First-principles data

At the PET-OMat-S (machine-learned potential) level, Li3NiC4 in Immm shows a bulk elastic modulus of 69 GPa.
According to PET-OMat-S (machine-learned potential), hexagonal ferrous selenide in P6_3/mmc, no. 194 (+0.75% (0001) biaxial strain) has a volume of 16.8 Å³/atom. In experiments on unstrained FeSe (P63/mmc), the volume is 17.02 Å³/atom (diffraction).
According to DFT (PBE), MnCoFe6 in Pmm2 has a volume of 10.2 Å³/atom.
According to r2SCAN meta-GGA, tricalcium tungstate (Ca3WO6) in R-3, no. 148 (-1% (0001) biaxial strain) has a strain perpendicular to the (0001) plane of 1.067 %.
According to PET-MAD-S 1.6+D3(BJ) (machine-learned potential), InS in P-6m2 has a lowest optical-branch frequency at the BZ center (negative for an imaginary mode) of 21.85 cm^-1.
According to DFT (PBE), a 2D sheet of HfSeTe has a mean nearest-neighbour distance of 2.771 Å, a vertical height h between the lowest and highest atoms of 3.519 Å, a unit-cell parameter a of 3.787 Å and a mean bond length between the Hf site and its 6 nearest neighbours of 2.810 Å.
According to PBE0@PBE, lanthanum lutetium oxide (LaLuO3) in P3m1, no. 156 has a computed E_g^dir of 6.798 eV. Experimentally, LaLuO3 (perovskite, Pnma) has an optical gap of 5.6 eV.
According to r2SCAN meta-GGA, full-Heusler VMn2Si (remark: doubtful) has a bulk elastic modulus of 105 GPa.
At the PET-MAD-S 1.6+D3(BJ) (machine-learned potential) level, Ga4Al2SbPAs4 in C2, no. 5 (+2% (001) biaxial strain) shows a volume of 23.5 Å³/atom.
According to DFT (PBEsol), molybdenum monocarbide (MoC) in F-43m, no. 216 has a volume of 12.5 Å³/atom.
According to vdW-DF, TiVGe2Si2 in F222, no. 22 has a volume of 15.3 Å³/atom.
At the r2SCAN meta-GGA level, Heusler Ru2FeSn shows an electronic density of states near the Fermi level (within about 0.2 eV) of 0.462 states/eV per atom, a Fermi velocity averaged over the Fermi surface of 4.561 10⁵ m/s, a spin polarization around the Fermi energy of 19.44 %, a G_VRH of 101.0 GPa, a VRH Young's modulus of 262.5 GPa and a stiffness matrix element C11 of 318.8 GPa.
At the DFT (PBEsol) level, Ti2NbN3 in C2/m, no. 12 shows a volume of 9.7 Å³/atom.
At the revPBE+D3(BJ) level, In3Ga2N2As3 in R3m shows a computed electronic band gap of 0.00 eV.
At the PET-OMAD-S (machine-learned potential) level, In2GaBAs4 in I-4 shows a lowest optical-branch frequency at the BZ center (negative for an imaginary mode) of 60.17 cm^-1.
At the r2SCAN meta-GGA level, Rb3TaO8 in I-42m, no. 121 ([100] axis strained by +2.4%, remaining dimensions unchanged) shows an E(ε) − E(0) of 1.904 meV atom⁻¹ and a σ (uniaxial, tension positive) of 1.744 GPa.
According to DFT (PBEsol), Co6TaGeSi in P-6 (spins alternating (0001) planes) has a magnetic moment per atom of 0.00 Bohr magnetons per atom.
According to GW (G0W0@PBEsol), SnSi2Ge3 in Imm2, no. 44 has a computed electronic band gap of 0.68 eV.
At the PBE+U level, Ca3LaCr2O8 in Amm2 shows a formation energy from the elements of -3.00 eV per atom.
According to HSE06@PBE, ZrS2 in P21/c has a computed electronic band gap of 1.61 eV. In experiments on ZrS2 (P-3m1), the band gap is 1.82 eV.
According to rev-vdW-DF2, ordered GeS0.25Se0.75 in Pm, no. 6 (at 4 GPa) has a computed electronic band gap of 0.32 eV. Experiment gives GeS0.25Se0.75 (alloy, Pnma) a band gap of 1.27 eV (nanostructure, diffuse reflectance).
According to r2SCAN+D3(BJ), Al4N3As in P3m1 (on the lattice of Al4N3P) has a computed electronic band gap of 0.00 eV.
At the RPBE level, In2GaP2Sb in I4mm, no. 107 shows an electronic density of states near the Fermi level (within about 0.2 eV) of 0.538 states/eV per atom.
At the PBEsol+D3 level, rock-salt AgCl in Fm-3m (+1.5% uniaxial strain along [110], other dimensions held) shows an average electron effective mass of 0.25 m0. When unstrained AgCl (Fm-3m) is measured, the electron mass is 0.43 m_e (polaron mass, cyclotron resonance).